First-principles data

According to hybrid DFT (HSE06), a silicon-on-antimony substitution (Si_{Sb}) (site 2 of 2) in CaSb (space group P-62m) (1 of 18 replaced) (remark: doubtful: the cell isn't fully relaxed) has an energy of substitution of 1.8 eV.
According to r2SCAN+SOC, a neutral antimony-on-scandium antisite defect (Sb_{Sc}) in SrScSb (space group I4/mmm) (supercell of 30 atoms) has a D(E) averaged from about 0.4 eV below to about 0.4 eV above EF of 0.728 states/eV per atom.
According to DFT-PBEsol, La3Rh2In3 (space group P-62m) has a mean atomic volume of 25 Å³ per atom.
At the WC level, a lead-on-indium substitution (Pb_{In}) in AgInSTe (space group I2_12_12_1) (1 of 8 replaced) (remark: doubtful: it includes the strain energy of another functional's geometry) shows an energy of substitution of 1.0 eV.
At the DFT (r2SCAN) level, LiLuTe2 (space group P-3m1) shows a ΔEf of -1.5 eV/atom.
According to MACE-MPA-0 (machine-learned potential), AlSb (space group P4_2/mnm) has a mean atomic volume of 32 Å³ per atom. Measurements on AlSb (F-43m) find a volume of 28.86 Å³/atom (diffraction).
At the DFT-PBEsol level, Ti4VBi2 (space group I4/mcm) shows a ΔEf of -0.2 eV/atom.
At the HISS level, the SrMg2Rh2(100) surface (space group P4/mbm) (t_film = 11.6 Å) shows a work function Φ of 3.8 eV.